{"compound": "orthorhombic CdTeO4 (cadmium tellurate)", "space_group": "Pbcn", "method": "HSE06", "computed direct gap Eg^dir [eV]": 2.91, "computed E_gap with SO coupling [eV]": 2.75}
{"compound": "pyrochlore lutetium pyrogermanate", "space_group": "Fd-3m", "method": "HSE06", "computed direct gap Eg^dir [eV]": 5.50, "D_calc [g cm⁻³]": 8.53}
{"compound": "chalcopyrite copper gallium telluride", "method": "r2SCAN+rVV10", "computed direct gap Eg^dir [eV]": 0.78, "lab value": "band gap = 1.2 eV"}
{"compound": "Hg3GaAsTeF4", "space_group": "P3m1", "method": "r2SCAN+rVV10", "computed direct gap Eg^dir [eV]": 2.09}
{"compound": "cubic Cs2NaYH6", "space_group": "Fm-3m", "method": "HSE06", "computed direct gap Eg^dir [eV]": 4.00, "computed E_gap with SO coupling [eV]": 3.93}
{"compound": "α-yttrium pyrosilicate", "method": "HSE06", "computed direct gap Eg^dir [eV]": 6.14}
{"compound": "tetragonal Li2ZnSiTe4", "space_group": "I-4", "method": "HSE06", "computed direct gap Eg^dir [eV]": 2.64, "computed E_gap with SO coupling [eV]": 2.12}
{"compound": "KBa7Bi3Te3", "space_group": "R3", "method": "HSE06", "computed direct gap Eg^dir [eV]": 1.59, "computed E_gap with SO coupling [eV]": 1.14}